wurtzite mercury telluride / AM05 / VRH shear modulus G: 13.46 GPa / E$_{Hill}$: 36.38 GPa / elastic constant C$_{11}$: 60.63 GPa / elastic constant C$_{12}$: 34.85 GPa / elastic constant C$_{13}$: 26.36 GPa / elastic constant C$_{33}$: 70.94 GPa [observed: HgTe (F-43m): shear modulus 14.7 GPa, Young's modulus 39.4 GPa (290 K, Hill average from single-crystal stiffnesses)]
orthorhombic Ca$_{2}$PdZn$_{2}$ in Immm, No. 71 / PET-OMat-S (machine-learned potential) / VRH shear modulus G: 19.72 GPa / E$_{Hill}$: 52.15 GPa / Poisson's ratio (Hill): 0.322 / speed of sound (longitudinal, polycrystalline): 4.007 km s⁻¹ / transverse sound velocity v$_{t}$ of the polycrystalline aggregate: 2.054 km s⁻¹ / elastic-constant Debye temperature T$_{D}$: 242.5 K
LiHfRhPb in F-43m / DFT (PBEsol) / VRH shear modulus G: 58.30 GPa / E$_{Hill}$: 152.2 GPa / elastic constant C$_{11}$: 180.3 GPa / elastic constant C$_{12}$: 105.4 GPa / elastic constant C$_{44}$: 78.48 GPa
tetragonal Hf$_{4}$WMn$_{5}$ in P4/mmm, No. 123 / r2SCAN meta-GGA (remark: doubtful: the cells may be in different spin or electronic states, so their differences needn't come from the stated change) / VRH shear modulus G: 79.28 GPa / E$_{Hill}$: 201.8 GPa / elastic constant C$_{11}$: 341.4 GPa / elastic constant C$_{12}$: 76.44 GPa / elastic constant C$_{13}$: 86.39 GPa / elastic constant C$_{33}$: 192.8 GPa
tetragonal Ti$_{7}$Mo in P4/mmm, No. 123 / SevenNet-0 (machine-learned potential) (remark: doubtful: it relaxed to a cell whose proportions differ from the given one's by over 8%) / VRH shear modulus G: 18.23 GPa / E$_{Hill}$: 52.02 GPa / elastic constant C$_{11}$: 146.1 GPa / elastic constant C$_{12}$: 112.3 GPa / elastic constant C$_{13}$: 108.7 GPa / elastic constant C$_{33}$: 122.4 GPa
Cs2Cu2HfSe4 in C2 / MACE-MPA-0+D3(BJ) (machine-learned potential) / VRH shear modulus G: 13.66 GPa / E$_{Hill}$: 34.78 GPa / largest normal-mode wavenumber at the simulation cell's Brillouin-zone center: 255.3 1/cm / E$_{rel}$ (reference: C222 ordering, 100% unlike pairs): 101.7 meV/atom / Poisson's ratio (Hill): 0.273 / speed of sound (longitudinal, polycrystalline): 2.744 km s⁻¹
cubic Fe$_{7}$InN$_{2}$ in Fm$\bar{3}$m, No. 225 / PET-OMat-S (machine-learned potential) / VRH shear modulus G: 59.01 GPa / E$_{Hill}$: 159.4 GPa / elastic constant C$_{11}$: 281.9 GPa / elastic constant C$_{12}$: 126.2 GPa / elastic constant C$_{44}$: 48.97 GPa / Poisson's ratio (Hill): 0.351
rhombohedral Nb$_{2}$TiZr$_{2}$N$_{5}$ in R3m, No. 160 / MACE-MPA-0 (machine-learned potential) / VRH shear modulus G: 104.6 GPa / E$_{Hill}$: 278.4 GPa / elastic constant C$_{11}$: 403.2 GPa / elastic constant C$_{12}$: 194.0 GPa / elastic constant C$_{13}$: 225.0 GPa / elastic constant C$_{33}$: 365.9 GPa
tetragonal K$_{2}$TeO$_{4}$ (potassium tellurate) in I4/mmm, No. 139 / SevenNet-0 (machine-learned potential) / VRH shear modulus G: 39.44 GPa / E$_{Hill}$: 97.87 GPa / elastic constant C$_{11}$: 164.1 GPa / elastic constant C$_{12}$: 19.77 GPa / elastic constant C$_{13}$: 27.84 GPa / elastic constant C$_{33}$: 99.06 GPa
monoclinic Mn$_{5}$Si$_{2}$ in C2/m, No. 12 / PET-OMat-S (machine-learned potential) / VRH shear modulus G: 106.1 GPa / E$_{Hill}$: 268.0 GPa / largest normal-mode wavenumber at the simulation cell's Brillouin-zone center: 370.4 1/cm / Poisson's ratio (Hill): 0.263 / speed of sound (longitudinal, polycrystalline): 6.798 km s⁻¹ / transverse sound velocity v$_{t}$ of the polycrystalline aggregate: 3.857 km s⁻¹
Zr2W3Cr in R-3m / PET-OMat-S (machine-learned potential) / VRH shear modulus G: 73.44 GPa / E$_{Hill}$: 195.9 GPa / elastic constant C$_{11}$: 321.3 GPa / elastic constant C$_{12}$: 160.6 GPa / elastic constant C$_{13}$: 135.1 GPa / elastic constant C$_{33}$: 274.4 GPa
trigonal ZrHfSnS$_{6}$ in P3m1, No. 156 / rev-vdW-DF2 / VRH shear modulus G: 24.71 GPa / E$_{Hill}$: 60.56 GPa / elastic constant C$_{11}$: 134.3 GPa / elastic constant C$_{12}$: 28.75 GPa / elastic constant C$_{13}$: 9.79 GPa